ReOF4 (C2/c): theory against experiment

Volume: calculated: r2SCAN+rVV10 13.63 Å³/atom; BEEF-vdW 15.73 Å³/atom; rVV10 14.28 Å³/atom | experiment: 14.83 Å³/atom (diffraction)